Formula, Symmetry, Theory, Mean atomic volume [Å3/atom], experiment
Zr2Si2TeS, P4mm, r²SCAN, 20, -
BiSiF7, P21, r²SCAN, 13, -
monoclinic Au₅Ca₄Ga₃, #8, r²SCAN, 22, -
tetragonal Cr₄ScZr, #119, r²SCAN, 17, -
Co2IrPd, P4/mmm, r²SCAN, 13, -
triclinic FeO₆WZn₂, #1, r2SCAN+U, 11, -
Rh2Pt9Cu, P4/mmm, r²SCAN, 15, -
orthorhombic ScZr, #62, r²SCAN, 24, -
AgMn2InS4, I-42m, r²SCAN, 23, -
monoclinic KTa₂Te₄, #12, r2SCAN+rVV10, 29, -
rhombohedral InPoSi, #166, r2SCAN+rVV10, 31, -
trigonal Mg₂Pd₃Sn, #164, r²SCAN, 16, -
WB2, R-3m, r²SCAN, 10, WB2 (P6/mmm): volume 8.03 Å³/atom (diffraction)
La3Cu4Zn2, C2/m, r²SCAN, 21, -
monoclinic Ba₂I₈PuRb, #10, r2SCAN+U, 53, -
rhombohedral Ba₃La₃NbO₁₈Ti₄, #160, r²SCAN, 13, -
Na2Tl7, P-31m, r²SCAN, 29, -
monoclinic FH₃KO₄P, #14, r²SCAN, 11, "volume 11.80 Å³/atom (150 K, diffraction)"
trigonal AlCeSi₂, #164, r²SCAN, 21, -
orthorhombic IrRu₃, #59, r²SCAN, 14, -
CaLaTe2, R-3m, r2SCAN+rVV10, 33, -
orthorhombic B₂C₃Tb₂, #65, r²SCAN, 12, -
monoclinic AgGaLa, #12, r²SCAN, 24, -
Mn2Pd2Au5, Cc, r²SCAN, 16, -